Computed values

Within r2SCAN, tetragonal TaTiC2 [#115] is found to have a ρab (phonon-limited, 300 K) of 14.50 μΩ·cm, a ρc (phonon-limited, 300 K) of 14.72 μΩ·cm, a total EPC strength λ of 0.349 and a mean free path of electrons at 300 K of 9.599 nm.
Within r2SCAN, ZB InP is found to have a volume per atom of 25.7 Å³/atom. When InP (F-43m) is measured, the volume is 25.27 Å³/atom (diffraction).
B3 BeS was studied in PBEsol, where its elastic stiffness constant C44 equals 82.96 GPa, its Voigt-Reuss-Hill Poisson ratio ν_VRH equals 0.223, its longitudinal sound speed in the polycrystalline material equals 8.777 km/s, its transverse acoustic velocity vT in polycrystalline form equals 5.241 km/s and its θD from the mean sound velocity equals 714.1 K.
Within PBEsol, cubic Sr4Cl7F [#215] is found to have an electron effective mass m* of 0.42 m₀.